Mn2CuCoSnGe in P-6m2, superlattice with 1/1 periodicity
functional: PET-OMat-S (machine-learned potential)
K0: 106 GPa

LiBiTiSnO6 in R3, superlattice with 1/1 periodicity
functional: MACE-MPA-0 (machine-learned potential)
V/N: 12.4 A^3/atom

Si
functional: DFT-PBEsol
V/N: 20.1 A^3/atom
experimental value: volume = 20.02 Å³/atom (diffraction)

PbGeSe2Te, 2D slab, bilayer, 180° twist, Se on top of Se
functional: r2SCAN+SOC
remark: doubtful
work function: 6.07 eV

HfZrNbN3 in P3m1
functional: DFT-PBE
E_f: -1.46 eV atom⁻¹

Au2AlPbO4 in P-6m2, 2 + 2 superlattice
functional: rev-vdW-DF2
computed energy gap: 0.00 eV

LaLuGeI2, 2D slab, two monolayers stacked with a 180° twist, iodine above lutetium
functional: PBE+D3(BJ)
remark: doubtful
E_vac − E_VBM: 4.36 eV

MgZnCd2O4 in Cm, superlattice with 1/1 periodicity
functional: DFT-PBE
average distance from Zn to its 4 nearest neighbors: 2.027 angstrom
average distance from Mg to its 4 nearest neighbors: 2.015 angstrom

Pt2BiSn in P-6m2
functional: DFT-r2SCAN
N(E) within ~0.4 eV of EF: 0.382 states/eV per atom

NbSeTe, 2D slab, untwisted bilayer, Se facing a hollow of the other layer
functional: PBE+D3(BJ)
N(E) within ~0.2 eV of EF: 0.969 states/eV per atom
interlayer binding energy of the bilayer: 0.613 J m-2

BaSrAl8 in P4/nmm, superlattice with 2/2 periodicity
functional: PET-OMAD-S (machine-learned potential)
K0: 51 GPa

Zn2PBr, sheet, two layers, parallel, Br over Br
functional: DFT-HSE06
remark: doubtful
E_vac − E_VBM: 4.76 eV

SrGaSi in Pmma, superlattice with 1/1 periodicity
functional: PET-OMat-S (machine-learned potential)
V/N: 24.1 A^3/atom

LaPtGe in I41md
functional: PET-OMat-S (machine-learned potential)
V/N: 23.4 A^3/atom

PdNiSi2 in Pmmn
functional: DFT-r2SCAN
N(E) within ~0.4 eV of EF: 0.264 states/eV per atom

FeCoPtNi in Pmmm
functional: DFT (LDA)
magnetic moment per atom: 1.39 μB/atom
experimental value: FeCoPtNi (alloy, Fm-3m): saturation moment per atom = 1.452 μB (50 K, isothermal magnetization)